Calculated properties

crystal; symmetry; case; measured; method; remark; result
ZrHf2SSe5; P3m1; -0.5% uniaxial strain along [0001]; -; HSE06@PBE; -; calculated electronic band gap 1.19 eV
rhombohedral Y2OSeTe; R3m; -; -; r²SCAN+rVV10; doubtful: it includes the strain energy of another functional's geometry; E_form -2.49 eV/atom
MgZnO2; P4/mmm; +2% uniaxial strain along [100], other dimensions held; -; DFT-LDA; without LO-TO splitting; ω_max(Γ) 512 cm^-1
L12 ScPt3; Pm-3m; -; volume 15.45 Å³/atom (diffraction); GGA-PBE; -; atomic volume 16.1 Å³ per atom
hexagonal Ru4SiGe; P-6m2; -; -; GGA-PBEsol; doubtful: it includes the strain energy of another functional's geometry; E_form -0.04 eV/atom
triclinic Ag3VO4; P-1; under biaxial strain of +2% in the (001) plane; unstrained Ag3VO4 (C2/c): volume 14.55 Å³/atom (153 K, diffraction); GGA-PBEsol; doubtful: it relaxed to a cell whose proportions differ from the given one's by over 8%; atomic volume 14.3 Å³ per atom
orthorhombic AuAg2CuIn12; Pmm2; -; -; r²SCAN; -; density of states N(E) averaged over approximately E_F ± 0.4 eV 0.326 states/eV per atom
rhombohedral NiFe; R-3m; -; -; LAK; doubtful: it includes the strain energy of another functional's geometry; relative total energy (C2/m phase taken as zero) 69.94 meV/atom
CrFeBAs; Pmn21; -; -; r²SCAN; -; "density of states N(E) averaged over approximately E_F ± 0.2 eV 0.534 states/eV per atom; spin polarisation near the Fermi level -8.03 %; maximum atom-resolved spin moment 2.178 μ_B"
orthorhombic Ge7Si; Cmm2; under biaxial strain of +1% in the (001) plane; -; MS2; -; atomic volume 22.9 Å³ per atom
trigonal TiMoN2; P-3m1; -; -; GGA-PBE; doubtful; "density of states N(E) averaged over approximately E_F ± 0.2 eV 0.291 states/eV per atom; average Fermi velocity 3.348 10⁵ m/s"
HfZr2TiO8; P-42m; -; -; revTPSS; -; calculated minimum direct band gap 3.571 eV
rhombohedral In4AlP5; R3m; -; -; SevenNet-0+D3(BJ) (machine-learned potential); -; E_form -0.24 eV/atom
trigonal HfTiVN3; P3m1; -; -; PET-OMAD-S (machine-learned potential); -; atomic volume 9.7 Å³ per atom
cubic TaCo2; Fd-3m; +1% (111) biaxial strain, out-of-plane dimension fixed; -; GGA-PBEsol; -; "density of states N(E) averaged over approximately E_F ± 0.2 eV 1.371 states/eV per atom; spin polarisation near the Fermi level -21.81 %; maximum atom-resolved spin moment 0.414 μ_B; elastic strain energy 3.838 meV/atom"
monoclinic MoReS2Se2; Cm; under biaxial strain of +0.8% in the (100) plane; -; PBE+D3(BJ); -; "longest Mo bond length in the first coordination shell 2.580 Å; out-of-plane strain normal to (100) -0.586 %"
MgCdSn2O4; P3m1; on the lattice of MgCdZn2O4; -; GGA-PBE; -; calculated electronic band gap 0.00 eV
orthorhombic AuInF4; Cmmm; -; -; r²SCAN+D3(BJ); -; "ρ 6.408 g cm⁻³; mean nearest-neighbor separation 2.128 Å; unit cell dimension a 7.642 Å; c lattice constant 3.288 Å; ⟨d⟩ from the In site to its 6 NNs 2.090 Å"
hexagonal BiTaAs2Cl2; P-6m2; -; -; PBE+D3(BJ); -; calculated electronic band gap 0.00 eV
monoclinic YGaAl4N6; Cm; under biaxial strain of +1.5% in the (100) plane; -; GGA-PBEsol; -; atomic volume 11.9 Å³ per atom
tetragonal Ge5Sn; I-4m2; ε_[001] = +1.5%, uniaxial; -; GGA-PBEsol; -; atomic volume 24.9 Å³ per atom
MnTe; P63/mmc; +3% biaxial strain in the (11-20) plane; -; GGA-PBEsol; doubtful; density of states N(E) averaged over approximately E_F ± 0.2 eV 0.295 states/eV per atom
NbSeTe; P63mc; -; -; DFT-LDA; doubtful: it includes the strain energy of another functional's geometry; E_form -0.67 eV/atom
tetragonal rutile SnO2; -; under biaxial strain of -1% in the (110) plane; unstrained SnO2 (P42/mnm): volume 11.97 Å³/atom (diffraction); AM05; -; atomic volume 12.0 Å³ per atom